Computed values

r²SCAN gives triclinic YSiTe3 (P-1) a net spin moment of 0.00 μB/atom.
r2SCAN+rVV10 predicts that trigonal nickel pyrovanadate (P-3) has a density of 4.68 g/cc, an energy relative to competing phases of 119 meV per atom and an energy of cohesion of 5.60 eV/atom.
r²SCAN gives Ti2Ir2SnS (I-42d) an atomic volume of 17.8 A^3/atom.
r2SCAN+rVV10 gives monoclinic TlW2O6F (C2) an atomic volume of 14.9 A^3/atom.
HSE predicts that orthorhombic silicon carbide (Aem2) has an atomic volume of 10.7 A^3/atom. As measured, SiC (R3m) has a volume of 10.33 Å³/atom (diffraction).
derived from HSE06, and from the study of self-trapping (r2SCAN, with the carrier's self-interaction removed) predicts that monoclinic Ga2Ge2O7 (C2/c) has a computed E_g − STH level depth of 2.21 eV.
r²SCAN predicts that trigonal Ir12Zn7Al4Si (P-3m1) has a ΔH_f of -0.58 eV/atom.
HSE gives orthorhombic Al2GeO5 (Pnnm) a net spin moment of 0.00 μB/atom.
r²SCAN predicts that orthorhombic Os2GaAl3 (Amm2) has an atomic volume of 13.8 A^3/atom.
r2SCAN+rVV10 predicts that rhombohedral Bi3SbTe6 (R-3m) has a ΔH_f of -0.24 eV/atom.
GGA-PBEsol predicts that tetragonal NbTc2Si (P4_2/n) has an atomic volume of 14.7 A^3/atom.
HSE predicts that orthorhombic bismuthyl nitrate (Cmme) has a computed bandgap energy of 3.26 eV.
r2SCAN+rVV10 gives monoclinic calcium selenogallate (C2/m) a ΔH_f of -1.08 eV/atom.
r2SCAN+rVV10 predicts that orthorhombic ruthenium dioxide (Pnma) has a G-modulus of 55 GPa and a modulus of elasticity in tension of 142 GPa.
r²SCAN gives a monoclinic MnPd15S16(110) slab (C2/m) a specific surface energy of 0.95 J m⁻².
r²SCAN gives hexagonal HoCuIn (P-62m) (remark: 4f moments left out) a net spin moment of 0.00 μB/atom.